With r²SCAN, we obtain for BiMnNa (space group No. 129) a hole mass (harmonic mean over directions) of 0.284 m_e and a largest spin moment on one atom of 4.213 μB. As measured, it has an ordered moment of 4.5 μB (for Mn, give or take 0.1, at 16 K, by neutron diffraction).

Calculations on Al2Ga3P4As (space group No. 160) (keeping the Ga3Al2P4Sb lattice) with HSE yield a theoretical band gap of 2.0 eV.

Calculations on Sc3Y2Ga2N7 (space group R3m) (on the lattice of Sc3In2Ga2N7) with HSE yield a mean distance to the nearest neighbour of 2.210 Å and a mean distance from the Y site to its 6 nearest neighbours of 2.322 Å.

With MACE-MPA-0 (machine-learned potential), we obtain for PdCo2Fe4Mn (space group No. 131) a shear modulus (Hill average) of 63.71 GPa, a Young's modulus (Hill average) of 169.6 GPa, a highest zone-centre vibration of the computed cell of 287.6 cm⁻¹, an energy relative to the I4/mmm order of -17.12 meV/atom and a Poisson's ratio (Hill average) of 0.331.

With MACE-MPA-0 (machine-learned potential), we obtain for Cd2Li2RbCsTe4 (space group No. 21) an energy of formation of -0.9 eV per atom.

With GGA-PBEsol, we obtain for CrN (space group No. 194) (-3% uniaxial deformation along [1-100]) a density of states within about 0.2 eV of the Fermi level of 0.640 states/eV per atom, an energy relative to the unstrained cell of 13.75 meV/atom and a uniaxial stress, positive in tension of -19.18 GPa.

With EV93, we obtain for Al3Ga2BAs6 (space group No. 8) ((010)-plane biaxial strain: +2.4%, cell clamped out of plane) a hole mass (harmonic mean over directions) of 0.186 m_e.

Calculations on FeCoIn (space group I4mm) with GGA-PBEsol yield a net moment of 1.3 μB per atom.

With LDA, we obtain for H2Ca2O3 (space group No. 164) (-1.6% uniaxial deformation along [11-20]) (remark: doubtful) a hole mass (harmonic mean over directions) of 1.367 m_e.

Calculations on MnTaSe5 (space group No. 11) (NSP calculation) with HSE yield a theoretical band gap of 0.0 eV.

With HISS, we obtain for infinite-layer NiYO2 (remark: doubtful) a volume of 12 Å³ per atom.

Calculations on PbCdNaSb (space group No. 216) with GGA-PBEsol yield a lowest optical phonon at the zone centre (negative if imaginary) of 58.47 cm⁻¹.

With HSE, we obtain for GaIr2W (space group No. 123) a theoretical band gap of 0.0 eV.

Calculations on PtLa2P2 (space group No. 194) (keeping the La2PtAs2 lattice) with GGA-PBEsol yield a density of states within about 0.2 eV of the Fermi level of 0.203 states/eV per atom.

Calculations on WMoGeSi3 (space group P4mm) (+1.5% biaxial strain in the (001) plane) with r²SCAN yield a strain normal to the (001) plane of -0.519 %.

With MACE-MPA-0 (machine-learned potential), we obtain for Co7Mo (space group No. 187) a volume of 11 Å³ per atom.

Calculations on SnNbTi2 (space group No. 131) (keeping the Ti2VSn lattice) with GGA-PBEsol yield a density of states within about 0.4 eV of the Fermi level of 1.351 states/eV per atom.

With GGA-PBEsol, we obtain for Os3Pd4 (space group C2/m) an elastic Debye temperature of 396.5 K.

Calculations on ZnLaSi2 (space group No. 11) (+0.75% uniaxial deformation along [100]) with AM05 yield a density of states within about 0.2 eV of the Fermi level of 0.364 states/eV per atom.

With PET-OMAD-S (machine-learned potential), we obtain for SnInAu6 (space group No. 187) a shear modulus (Hill average) of 11.84 GPa, a Young's modulus (Hill average) of 34.39 GPa, an elastic constant C11 of 128.4 GPa, an elastic constant C12 of 105.7 GPa, an elastic constant C13 of 119.3 GPa and an elastic constant C33 of 138.0 GPa.

Calculations on KGaGeO4 (space group I-4) (I-4 order with 33% unlike pairs) with GGA-PBEsol yield an energy of formation of -1.8 eV per atom.

Calculations on CoRh4Ni2Cu (space group P4mm) with PET-OMat-S (machine-learned potential) yield a volume of 13 Å³ per atom.

Calculations on Fe5Pt4Pd (space group Pmmm) with MACE-MPA-0 (machine-learned potential) yield a volume of 14 Å³ per atom.

With HLE17, we obtain for hexagonal C40 TiSi2 (under 4.5 GPa) a density of states within about 0.2 eV of the Fermi level of 0.428 states/eV per atom.